Q: What does DFT-PBEsol give for ScPt2Ga (P4/mmm) (remark: doubtful)?
A: The mean Fermi speed is 6.622 10⁵ m/s.

Q: What does SCAN give for Rh3Ni3Ag2Al8 (P4/mmm)?
A: The electronic DOS in a window of about ±0.4 eV centered on the Fermi energy is 0.386 states/eV per atom.

Q: What does vdW-DF-cx give for A15 Ta3Au (Pm-3n)?
A: The electronic DOS in a window of about ±0.2 eV centered on the Fermi energy is 1.417 states/eV per atom.

Q: What does DD-RSH-CAM give for rhombohedral Ga2GeMgO6 (R-3, rhombohedral)?
A: The calculated bandgap is 7.05 eV.

Q: What does HLE16 give for monoclinic Hg2Pb2SeTe3 (Cm, monoclinic)?
A: The CBM effective mass is 0.23 mₑ.

Q: What does EAM (force field) give for tetragonal CuPd3Pt2 (P4/mmm, tetragonal) (-0.8% strain applied along the [100] axis)?
A: The mean atomic volume is 14.3 Å3/atom.

Q: What does DFT-PBEsol give for orthorhombic Br2CaClCs (Cmcm, orthorhombic)?
A: The mean atomic volume is 33.4 Å3/atom.

Q: What does AM05 give for FeTi2Si2 (C2/m) (-3% biaxial strain in the (001) plane, other dimensions held)?
A: The electronic DOS in a window of about ±0.2 eV centered on the Fermi energy is 0.516 states/eV per atom.

Q: What does PET-OMAD-S (machine-learned potential) give for monoclinic Pb3SSnTe3 (Cm, monoclinic)?
A: The formation energy from the elements is -0.38 eV atom⁻¹.

Task: estimate the DFT-r2SCAN result for half-Heusler GePtTi.
Answer: cell parameter a 5.950 Å, mass density 9.951 g/cm3 and nearest-neighbor distance averaged over all atoms 2.576 Å
When it is measured, a = 5.935 Å (powder, diffraction).

Q: What does DFT (LDA) give for hexagonal RbS2Sc (P63/mmc, hexagonal) (keeping the CsScS2 lattice)?
A: The CBM effective mass is 0.62 mₑ.

Task: estimate the optB88-vdW result for L12 TiPt3 (Pm-3m) (+0.5% uniaxial strain along [001]).
Answer: mean atomic volume 15.5 Å3/atom
In experiments on unstrained TiPt3 (Pm-3m), the volume is 14.80 Å³/atom (diffraction).